First-principles data

- CaK2H3F in No. 71: DD-r²SCANH calculated direct band gap 6.506 eV
- ordered Cs0.5Rb0.5Br in No. 166: DD-RSH-CAM calculated direct band gap 7.617 eV
- ordered Mg0.5Zn0.5ThN2 in No. 25: PBEsol calculated direct band gap 0.542 eV
- Pb3Ge2SeTe4 in No. 160: r²SCAN0 calculated direct band gap 1.486 eV
- ordered Sc0.5In0.25Ga0.25N in No. 38: rev-vdW-DF2 calculated direct band gap 1.992 eV
- ZnNaP in No. 187: DSH calculated direct band gap 1.698 eV
- ordered Ga0.75Al0.25P0.75Sb0.25 in No. 38, using the Ga3AlP3As cell parameters: M08-HX calculated direct band gap 3.103 eV
- GePb2Te3 in P-3m1, at 6 GPa: WC calculated direct band gap 0.380 eV
- CsBrF2 in No. 166, (0001) biaxial strain, ε = -1.5%: AM05 calculated direct band gap 3.258 eV
- BiO2 in C2/c: HSE06 (remark: doubtful: this method may have relaxed the cell to another structure than the given one) calculated direct band gap 2.344 eV; vs measured: optical gap 2.0 eV (at an unstated temperature)
- Cu2InGaSe2S2 in Fmm2, -0.75% uniaxial strain along [010]: B1WC calculated direct band gap 1.030 eV; vs measured: Cu2InGaSe2S2 (alloy, I-42d): band gap 1.56 eV (nanostructure, 295 K, optical absorption)
- cadmoselite (CdSe), uniaxially strained by +2% along [1-100], zero transverse strain: evGW@r²SCAN calculated direct band gap 1.569 eV; vs measured: unstrained CdSe (P63mc): band gap 1.8 eV (0 K)
- cubic WNa2O4: HSE06 calculated direct band gap 6.745 eV
- CsSrInBr6 in P312, on the lattice of CsSrInCl6: HSE06 calculated direct band gap 4.208 eV
- AuNa2PO4 in No. 121, using the Na2AgPO4 cell parameters: r²SCAN0+SOC calculated direct band gap 3.679 eV
- LaAuO2 in No. 166: PBEsol calculated direct band gap 2.476 eV
- CaNaSeCl in No. 160: DD-r²SCANH calculated direct band gap 4.772 eV
- ordered Mg0.2Cd0.8Se0.4Te0.6 in No. 160: HISS calculated direct band gap 1.534 eV
- ordered Hg0.4Zn0.6S0.2Te0.8 in No. 160, using the Cd2Zn3STe4 cell parameters: HISS calculated direct band gap 0.802 eV
- InZn3AgO5 in No. 1: HSE06 calculated direct band gap 1.428 eV
- Pd2GeO6 in No. 12: r2SCAN calculated direct band gap 1.831 eV
- B2PAs in No. 115, -3.6% axial strain in the [100] direction: HSE06 calculated direct band gap 1.599 eV
- TaLiF6 in No. 225, using the LiVF6 cell parameters: PBE0 calculated direct band gap 9.194 eV
- Al2In2Sc3N7 in No. 166, (0001)-plane biaxial strain: +2%, cell clamped out of plane: HSE06 calculated direct band gap 2.400 eV, energy relative to the unstrained structure 14.55 meV atom⁻¹, mean in-plane stress σ∥ (positive = tensile) 10.39 GPa